Computed values

r²SCAN0 predicts that yttrium aluminum garnet (Y3Al5O12) (remark: without LO-TO splitting) has a highest zone-center phonon frequency of 892 cm-1. As measured, it has a highest zone-centre phonon of 857 cm⁻¹ (garnet, powder, 300 K, Raman spectroscopy). DFT-HSE06 predicts that wulfenite (PbMoO4) (remark: without LO-TO splitting) has a highest zone-center phonon frequency of 919 cm-1. In experiments on PbMoO4 (I41/a), the highest zone-centre phonon is 876 cm⁻¹ (tetragonal wulfenite, powder, Raman spectroscopy).